We ran PBE on In2Al2P3As [Amm2, orthorhombic] and found that its calculated direct gap E_g,dir is 1.216 eV.
We ran PBEsol on BaPbZr2O6 [Fm-3m, cubic] and found that its calculated direct gap E_g,dir is 3.051 eV.
We ran PBE0@PBE on PbAl2SnO6 [R3] and found that its calculated direct gap E_g,dir is 4.280 eV.
We ran GFN1-xTB (tight binding) on Si2GeN4 [P1, triclinic] (uniaxially strained by +1% along [010]) and found that its calculated direct gap E_g,dir is 3.795 eV.
We ran HSE06 on Pb2SSe [P3m1, trigonal] (fixed Hg2SSe cell) and found that its calculated direct gap E_g,dir is 1.476 eV. In experiments on unstrained PbS0.5Se0.5 (alloy, Fm-3m), the band gap is 0.33 eV (300 K).
When β-BiI [C2/m] (+2.25% uniaxial strain along [100]) is calculated with HSE06@PBE, the calculated direct gap E_g,dir is 1.113 eV. As measured, unstrained BiI (C2/m) has a band gap of 0.09 eV (ARPES).
When M'-yttrium orthotantalate is calculated with PBEsol, the calculated direct gap E_g,dir is 4.328 eV. When YTaO4 (C2/c) is measured, the optical gap is 5.0 eV (single crystal, absorption edge from Tauc plots of polarized transmittance).
We ran r²SCAN on NaGaS2 [I4/mcm] and found that its calculated direct gap E_g,dir is 3.160 eV.
When hexagonal lutetium sesquioxide is calculated with HSE06@PBE, the calculated direct gap E_g,dir is 5.806 eV. As measured, Lu2O3 (Ia-3) has a band gap of 5.79 eV (optical spectra).
When alpha-lead tin tetrafluoride is calculated with HSE06@PBE, the calculated direct gap E_g,dir is 4.255 eV. In the lab, PbSnF4 (fluorite, Fm-3m) shows a band gap of 3.5 eV (quenched to room temperature).
We ran GW (G₀W₀@PBE) on ZrPtGe [F-43m, cubic] and found that its calculated direct gap E_g,dir is 2.434 eV.
When InGa3O6 [Cm, monoclinic] (under 4.5 GPa) is calculated with PBEsol, the calculated direct gap E_g,dir is 1.909 eV. When In0.5Ga1.5O3 (alloy, monoclinic beta-Ga2O3 type (dominant), C2/m) is measured, the band gap is 4.55 eV (film).
We ran PBE+D3 on AlB5N4P2 [Cm, monoclinic] and found that its calculated direct gap E_g,dir is 1.288 eV.
We ran PBE0@PBE on CaAg2GeO4 [I-42m] (+2.4% uniaxial strain along [100], other dimensions held) and found that its calculated direct gap E_g,dir is 2.674 eV.
When SnZnO2 [P4mm] (at 4.5 GPa) is calculated with HSEsol, the calculated direct gap E_g,dir is 2.255 eV.
When Cs2TeCl3I3 [R3m, rhombohedral] is calculated with PBE0@PBE, the calculated direct gap E_g,dir is 3.500 eV.
When orthorhombic tridymite (silicon(IV) oxide) [C2221, orthorhombic] (+1% (001) biaxial strain) is calculated with PW91, the calculated direct gap E_g,dir is 5.660 eV. In experiments on unstrained SiO2 (P42/mnm), the optical gap is 8.75 eV (single crystal, 290 K, optical absorption threshold).
We ran PBE+D2 on diantimony tritelluride [R-3m, rhombohedral] (remark: doubtful: the gap is so narrow that the bands may be crossed or inverted) and found that its calculated direct gap E_g,dir is 0.104 eV.
We ran PBEsol on a nanosheet of Pb2Si4As3P3 and found that its calculated direct gap E_g,dir is 1.129 eV.
When Pb5SSe4 [Immm, orthorhombic] (uniaxially strained by +2.4% along [001]) is calculated with r²SCAN, the calculated direct gap E_g,dir is 0.661 eV.
When a nanosheet of Sb4S3Se3 is calculated with HSE06, the calculated direct gap E_g,dir is 1.208 eV.
We ran r2SCAN+D3(BJ) on AlB3N4 [Imm2, orthorhombic] (under 1.5 GPa) and found that its calculated direct gap E_g,dir is 3.436 eV.
When LaCN2Cl [P21/m] is calculated with HSE06, the calculated direct gap E_g,dir is 5.156 eV.
We ran PBE on Li2HfMoO6 [R3, rhombohedral] (-1.5% [0001] uniaxial strain, lateral dimensions fixed) and found that its calculated direct gap E_g,dir is 2.633 eV.